According to DFT-PBEsol, In3Al5N8 [Cm] has a ρ of 5.030 g/cm^3, an average nearest-neighbour interatomic distance of 1.936 Å, an a-axis lattice constant of 21.82 Å, a b-axis lattice constant of 3.251 Å, a c-axis length of 5.690 Å and an angle β between the conventional lattice vectors a and c of 104.6 deg. At the DFT-PBEsol level, fcc Pt shows a ρ of 21.52 g/cm^3, an average nearest-neighbour interatomic distance of 2.772 Å, an a-axis lattice constant of 3.920 Å and an average of the 12 shortest interatomic distances from the Pt site of 2.772 Å. Experiment gives Pt (Fm-3m) a density of 21.37 g/cm³ (fcc, 293 K) and a = 3.916 Å (fcc, 293 K). According to PBE+D3(BJ), WReS4 [P-6m2] has a ρ of 8.025 g/cm^3, an average nearest-neighbour interatomic distance of 2.402 Å, an a-axis lattice constant of 3.153 Å, a c-axis length of 11.98 Å and an average of the 6 shortest interatomic distances from the W site of 2.409 Å. At the DFT-r2SCAN level, InGaAlSb3 [Cm] (Cm order with 57% unlike pairs) shows a ρ of 5.130 g/cm^3, an average nearest-neighbour interatomic distance of 2.689 Å, an a-axis lattice constant of 7.699 Å, a b-axis lattice constant of 13.34 Å, a c-axis length of 7.707 Å and an angle β between the conventional lattice vectors a and c of 109.3 deg. According to DFT-PBE, WRuAgAl [F-43m] has a ρ of 11.27 g/cm^3, an average nearest-neighbour interatomic distance of 2.718 Å, an a-axis lattice constant of 6.277 Å and an average of the 8 shortest interatomic distances from the W site of 2.718 Å. According to DFT-PBEsol, In4AlBP6 [P3m1] has a ρ of 4.258 g/cm^3, an average nearest-neighbour interatomic distance of 2.368 Å, an a-axis lattice constant of 3.945 Å, a c-axis length of 19.76 Å and a d_avg (P site to first-shell neighbours) of 2.484 Å. According to DFT-PBE, Hf2 Pt1 Zn1 [P4mm, #99] has a ρ of 13.97 g/cm^3, an average nearest-neighbour interatomic distance of 2.805 Å, an a-axis lattice constant of 3.367 Å, a c-axis length of 6.473 Å and an average of the 14 shortest interatomic distances from the Hf site of 3.117 Å. At the DFT-PBEsol level, Bi1 Cl6 Li1 Tl2 [P4/mmm, #123] shows a ρ of 4.824 g/cm^3, an average nearest-neighbour interatomic distance of 2.723 Å, an a-axis lattice constant of 5.254 Å, a c-axis length of 10.44 Å and an average of the 17 shortest interatomic distances from the Tl site of 3.843 Å. According to DFT-PBEsol, Ge1 Pd2 Si1 [P4mm, #99] has a ρ of 8.876 g/cm^3, an average nearest-neighbour interatomic distance of 2.510 Å, an a-axis lattice constant of 3.395 Å, a c-axis length of 5.088 Å and an average of the 10 shortest interatomic distances from the Pd site of 2.700 Å. At the DFT-PBEsol level, δ-NbN shows a ρ of 8.504 g/cm^3, an average nearest-neighbour interatomic distance of 2.185 Å, an a-axis lattice constant of 4.371 Å and an average of the 6 shortest interatomic distances from the Nb site of 2.185 Å. Experimentally, NbN (Fm-3m) has a density of 8.47 g/cm³ (cubic, 298 K) and a = 4.38 Å (B1 (rock-salt)). According to DFT-PBEsol, AgLiTe [Pnma] has a ρ of 6.340 g/cm^3, an average nearest-neighbour interatomic distance of 2.740 Å, an a-axis lattice constant of 7.137 Å, a b-axis lattice constant of 4.240 Å, a c-axis length of 8.391 Å and an average of the 16 shortest interatomic distances from the Ag site of 3.400 Å. According to DFT-PBE, Ge2 Hf1 O8 V1 [C222, #21] has a ρ of 5.871 g/cm^3, an average nearest-neighbour interatomic distance of 1.933 Å, an a-axis lattice constant of 5.373 Å, a b-axis lattice constant of 9.840 Å, a c-axis length of 5.378 Å and an average of the 6 shortest interatomic distances from the V site of 1.949 Å. At the DFT-PBE level, Ni3CdGe4S8 [Pm] shows a ρ of 3.876 g/cm^3, an average nearest-neighbour interatomic distance of 2.270 Å, an a-axis lattice constant of 9.125 Å, a b-axis lattice constant of 3.639 Å, a c-axis length of 10.79 Å and an angle β between the conventional lattice vectors a and c of 92.35 deg. According to DFT-r2SCAN, Hf2 O9 Pb3 Zr1 [P4/mmm, #123] has a ρ of 9.517 g/cm^3, an average nearest-neighbour interatomic distance of 2.232 Å, an a-axis lattice constant of 4.133 Å, a c-axis length of 12.40 Å and an average of the 6 shortest interatomic distances from the Zr site of 2.074 Å. At the DFT-PBE level, Na3PS4 [I-42m] shows a ρ of 1.797 g/cm^3, an average nearest-neighbour interatomic distance of 2.343 Å, an a-axis lattice constant of 6.190 Å, a c-axis length of 11.01 Å and an average of the 4 shortest interatomic distances from the Na site of 2.801 Å. In the lab, Na3PS4 (cubic, I-43m) shows a density of 2.2 g/cm³ (approximate value). According to r²SCAN+D3(BJ), Cl2 Se3 [P21/c, #14] has a ρ of 3.902 g/cm^3, an average nearest-neighbour interatomic distance of 2.301 Å, an a-axis lattice constant of 6.969 Å, a b-axis lattice constant of 7.952 Å, a c-axis length of 10.85 Å and an angle β between the conventional lattice vectors a and c of 119.3 deg. At the DFT-PBE level, Ba1 O2 Sn1 [P4mm, #99] (-0.75% biaxial strain in the (001) plane) shows a ρ of 6.140 g/cm^3, an average nearest-neighbour interatomic distance of 2.335 Å, a minimum first-shell distance around Sn of 2.236 Å, a maximum first-shell Sn–neighbour separation r_max of 2.236 Å and an ε⊥ (normal to the (001) plane) of 1.947 %. According to DFT-PBEsol, Co1 K2 Se2 [Ibam, #72] (spins alternating (110) planes) has a ρ of 3.584 g/cm^3 and an average nearest-neighbour interatomic distance of 2.728 Å. According to DFT-PBEsol, InGa2Sb2As [Imm2] has a ρ of 5.567 g/cm^3, an average nearest-neighbour interatomic distance of 2.603 Å, an a-axis lattice constant of 4.306 Å, a b-axis lattice constant of 4.326 Å, a c-axis length of 18.34 Å and an average of the 4 shortest interatomic distances from the Sb site of 2.676 Å. According to DFT-PBE, Hf2 O6 Pb1 Sr1 [P4mm, #99] has a ρ of 8.658 g/cm^3, an average nearest-neighbour interatomic distance of 2.176 Å, an a-axis lattice constant of 4.139 Å and an average of the 5 shortest interatomic distances from the Hf site of 2.066 Å. According to DFT-PBEsol, α-W (-1.5% biaxial strain in the (110) plane) has a ρ of 19.77 g/cm^3, an average nearest-neighbour interatomic distance of 2.692 Å, a minimum first-shell distance around W of 2.692 Å, a maximum first-shell W–neighbour separation r_max of 2.744 Å and an ε⊥ (normal to the (110) plane) of 1.350 %. As measured, unstrained W (Im-3m) has a density of 19.3 g/cm³ (bulk). At the DFT-PBE level, Nb1 O6 Sc1 Sn2 [Amm2, #38] shows a ρ of 5.427 g/cm^3, an average nearest-neighbour interatomic distance of 2.000 Å, an a-axis lattice constant of 8.004 Å, a b-axis lattice constant of 5.929 Å, a c-axis length of 6.077 Å and an average of the 3 shortest interatomic distances from the Sn site of 2.282 Å. According to DFT-PBE, O9 Pb4 Ta2 [P-3m1, #164] has a ρ of 9.046 g/cm^3, an average nearest-neighbour interatomic distance of 2.143 Å, an a-axis lattice constant of 5.866 Å, a c-axis length of 8.221 Å and an average of the 3 shortest interatomic distances from the Ta site of 1.880 Å. According to DFT-PBEsol, Co3 Ru1 Si4 [R3, #146] has a ρ of 7.209 g/cm^3, an average nearest-neighbour interatomic distance of 2.307 Å, an a-axis lattice constant of 6.319 Å, a c-axis length of 7.797 Å and an average of the 13 shortest interatomic distances from the Ru site of 2.586 Å. According to DFT-PBEsol, Al1 N5 Sc3 Y1 [Cm, #8] has a ρ of 4.701 g/cm^3, an average nearest-neighbour interatomic distance of 2.166 Å, an a-axis lattice constant of 10.52 Å, a b-axis lattice constant of 3.177 Å, a c-axis length of 7.782 Å and an angle β between the conventional lattice vectors a and c of 119.3 deg. According to rev-vdW-DF2, Cl6 Mn1 Si1 [R3, #146] has a ρ of 2.699 g/cm^3, an average nearest-neighbour interatomic distance of 2.270 Å, an a-axis lattice constant of 6.093 Å, a c-axis length of 16.98 Å and an average of the 6 shortest interatomic distances from the Si site of 2.237 Å. According to DFT-PBE, Ni3 Pd1 Si2 [P-3m1, #164] has a ρ of 7.875 g/cm^3, an average nearest-neighbour interatomic distance of 2.390 Å, an a-axis lattice constant of 3.948 Å, a c-axis length of 5.291 Å and an average of the 14 shortest interatomic distances from the Pd site of 2.686 Å. According to rVV10, Sn2Ga2Te5 [P-3m1] has a ρ of 6.061 g/cm^3, an average nearest-neighbour interatomic distance of 2.976 Å, an a-axis lattice constant of 4.296 Å, a c-axis length of 17.39 Å and an average of the 6 shortest interatomic distances from the Sn site of 3.141 Å. At the DFT-PBEsol level, In1 O6 Sr2 Ta1 [Fm-3m, #225] shows a ρ of 6.926 g/cm^3, an average nearest-neighbour interatomic distance of 2.168 Å, an a-axis lattice constant of 8.162 Å and an average of the 6 shortest interatomic distances from the Ta site of 1.971 Å. Measurements on it find a = 8.212 Å (diffraction). At the DFT-r2SCAN level, PbCl2-type ThS2 [Pnma] shows a ρ of 7.242 g/cm^3, an average nearest-neighbour interatomic distance of 2.851 Å, an a-axis lattice constant of 7.288 Å, a b-axis lattice constant of 4.310 Å, a c-axis length of 8.647 Å and a d_avg (S site to first-shell neighbours) of 3.258 Å. Measurements on it find a density of 7.3 g/cm³ (pycnometry) and a = 7.263, b = 4.267, c = 8.617 Å (diffraction, on the paper's own axes). According to DFT-PBEsol, Al1 N2 Ti1 [I-42d, #122] has a ρ of 3.807 g/cm^3, an average nearest-neighbour interatomic distance of 1.921 Å, an a-axis lattice constant of 4.510 Å, a c-axis length of 8.824 Å and an average of the 4 shortest interatomic distances from the Ti site of 1.977 Å. According to DFT-PBEsol, Ca1 O6 Sr1 Ti2 [P4mm, #99] has a ρ of 4.548 g/cm^3, an average nearest-neighbour interatomic distance of 2.033 Å, an a-axis lattice constant of 3.861 Å, a c-axis length of 7.822 Å and an average of the 12 shortest interatomic distances from the Ca site of 2.729 Å.